Calculated properties

[LAK] HfNiGeSi in Pmn21: DOS near EF (about ±0.2 eV) = 0.290 states/eV per atom
[MACE-MPA-0+D3(BJ) (machine-learned potential)] In4Se3S in P3m1 (remark: without LO-TO splitting): maximum zone-center phonon frequency (no LO-TO splitting) = 265 cm-1
[GGA-PBE] NaLaHf2O6 in P4/mmm: lowest zone-center optical phonon frequency (negative if imaginary) = -76.21 cm-1, average high-frequency dielectric constant = 4.479, isotropically averaged refractive index n(λ → ∞) = 2.116, optical anisotropy Δn (ne − no) = -0.045
[HSEsol] OsSb2 (osmium diantimonide) in Pnnm: computed electronic band gap = 0.93 eV; vs measured: band gap = 0.2 eV
[GGA-PBE] Nb2CSi in Pmmn, under 8 GPa: computed electronic band gap = 0.00 eV
[PET-OMAD-S+D3(BJ) (machine-learned potential)] Al4SbAs3 in P-43m, biaxial ε∥ = +1.5%, (001) plane: lowest zone-center optical phonon frequency (negative if imaginary) = 71.69 cm-1
[DFT-LDA] GaB3N4 in Imm2, under 3 GPa: conduction-band effective mass = 0.45 m_0
[HSE06@PBE] Zn3STe2 in C222, -1.2% biaxial strain in the (001) plane: computed Eg^dir = 2.002 eV
[r2SCAN meta-GGA] fcc Ir in Fm-3m: atomic volume = 14.3 Å3/atom; vs measured: volume = 14.15 Å³/atom (diffraction)
[rSCAN] Pb2SSe in P4/mmm: relative energy E_rel (reference: C2/m structure) = 7.55 meV atom⁻¹
[GGA-PBE] CoCuAl4 in R-3m: DOS near EF (about ±0.2 eV) = 0.485 states/eV per atom
[HSE06@PBE] BaCaZr2O6 in Pmm2: computed Eg^dir = 5.542 eV
[GFN1-xTB (tight binding)] WTiMoS6, two-dimensional crystal, +0.5% in-plane uniaxial strain perpendicular to the shortest lattice vector: strain energy = 0.250 meV atom⁻¹, uniaxial stress (tension positive) = 0.319 N/m
[GGA-PBEsol] beta-Sn3N4 in P63/m: lowest zone-center optical phonon frequency (negative if imaginary) = 32.15 cm-1
[WC] Fe3TlTe3 in P63/m: net spin moment = 0.86 Bohr magnetons per atom
[GGA-PBE] W2MoSi4Ge2 in C2, biaxial ε∥ = -1.2%, (001) plane: lattice constant a = 4.628 Å, b-axis lattice constant = 8.054 Å, cell parameter along the c axis = 6.756 Å, crystallographic density Dx = 9.513 g/cm^3, nearest-neighbor distance averaged over all atoms = 2.595 Å, minimum first-shell coordination distance d_min of W = 2.603 Å
[r2SCAN meta-GGA] Li2HfTeO6 in R3 (remark: doubtful: two programs disagree under PBEsol): direction-averaged hole mass mh (harmonic mean) = 2.407 m_0
[GGA-PBE] NiPt3Si4 in Pm, biaxial ε∥ = +1.2%, (001) plane: DOS near EF (about ±0.2 eV) = 0.271 states/eV per atom, strain energy = 3.167 meV atom⁻¹, mean biaxial stress (tension positive) = 2.949 GPa
[GGA-PBE] VS2, sheet: nearest-neighbor distance averaged over all atoms = 2.352 Å, thickness t measured between outermost atomic centres = 2.937 Å, lattice constant a = 3.182 Å, average of the 6 shortest interatomic distances from the V site = 2.352 Å
[PET-OMAD-S (machine-learned potential)] PtGe2 in I4/mmm: E_f = -0.02 eV per atom
[GGA-PBE] Au2AgSn2 in P3m1: E_f = -0.02 eV per atom
[GGA-PBE] ScAlN2 in P3m1, fixed InAlN2 cell: nearest-neighbor distance averaged over all atoms = 2.006 Å, average of the 4 shortest interatomic distances from the Sc site = 2.105 Å
[r2SCAN meta-GGA] Ba3In2O3Se3 in Imm2, fixed Ba3In2O3S3 cell: nearest-neighbor distance averaged over all atoms = 2.418 Å, average first-shell bond length around the Se site = 2.615 Å
[r2SCAN meta-GGA] Ta2O5 (ditantalum pentoxide) in Pmmn: Debye temperature (elastic) = 405.8 K